Computed values

compound	symmetry	case	theory	remark	result	experiment
CuHFCl	R3m, rhombohedral	+2% biaxial strain parallel to (0001)	PET-MAD-S 1.6+D3(BJ) (machine-learned potential)	-	volume 17.5 Å³/atom	-
ZrGe	Fm-3m, cubic	-	DFT-PBEsol	-	bulk modulus 124 GPa	-
rocksalt CsI	-	-	DFT-PBE	-	electron effective mass 0.34 m_e	CsI (CsCl type, Pm-3m): electron mass 0.42 m_e (band mass, not polaron mass)
CsCl-type CoSi	Pm-3m	on the lattice of CoAl	DFT-PBEsol	-	density of states within about 0.2 eV of the Fermi level 0.867 states/eV per atom; mean Fermi velocity 2.538 10⁵ m/s; spin polarisation near the Fermi level -55.35 %; elastic constant C11 150.2 GPa; elastic constant C12 158.9 GPa; elastic constant C44 49.81 GPa	-
trigonal K3NaCr2O8	-	-	DFT-r2SCAN	-	volume 15.7 Å³/atom	volume 15.97 Å³/atom (diffraction)
GaVC2	P63mc, hexagonal	-	revPBE	-	lowest optical phonon at the zone centre (negative if imaginary) 81.70 cm⁻¹	-
SrSnBr2I2	R3m, rhombohedral	-	HSEsol	-	computed smallest direct gap 2.917 eV	-
Sr2HfPbO6	P4/mmm, tetragonal	-	DFT (LDA)	doubtful: it includes the strain energy of another functional's geometry	formation energy -2.80 eV/atom	-
In4NP3	R3m	-3% uniaxial strain along [1-100]	MACE-MPA-0+D3(BJ) (machine-learned potential)	-	volume 22.9 Å³/atom	-
wurtzite ZnS	P63mc, hexagonal	-3.6% uniaxial deformation along [11-20]	HSE06@PBE	-	computed smallest direct gap 3.321 eV	unstrained ZnS (2H, P63mc): band gap 3.91 eV (2 K, gap at Gamma)
MgZn2O3	Cm	+2% uniaxial strain along [010]	LAK	doubtful: it includes the strain energy of another functional's geometry	energy relative to the unstrained cell 2.694 meV/atom	-
InTe	P63/mmc, hexagonal	-	DFT (LDA)	-	shear modulus (Hill average) 13.33 GPa; Young's modulus (Hill average) 33.82 GPa; elastic constant C11 57.49 GPa; elastic constant C12 18.44 GPa; elastic constant C13 11.16 GPa; elastic constant C33 33.13 GPa	-